First-principles data

1. BaPbHf2O6 in P4/mmm, no. 123: r2SCAN meta-GGA computed band gap E_g 3.9 eV
2. MoNbAl6 in C2/m, no. 12: DFT-LDA computed band gap E_g 0.0 eV
3. In2AlAs2Sb in P3m1, no. 156, under 1 GPa: DFT-LDA computed band gap E_g 0.0 eV
4. β-GaAlO3, (001)-plane biaxial strain: -0.75%: PBE0@PBE computed band gap E_g 6.0 eV [observed: GaAlO3 (alloy, R-3c): band gap 6.45 eV (film, XPS energy-loss onset)]
5. Ba2RuNbO6 in P4/mmm, +3% uniaxial strain along [110], other dimensions held: HSE03 computed band gap E_g 0.0 eV
6. rutile HfO2 in P42/mnm, +1.5% biaxial strain in the (001) plane: DFT (PBE) computed band gap E_g 3.9 eV [observed: unstrained HfO2 (P21/c): band gap 5.9 eV]
7. InGaO3 II: DFT (PBE) computed band gap E_g 1.3 eV [observed: InGaO3 (β-Ga2O3 type, C2/m): band gap 3.3 eV (approximate)]
8. Mg2Cd2CaZnO6 in Cm, no. 8: HSE06@PBE computed band gap E_g 2.8 eV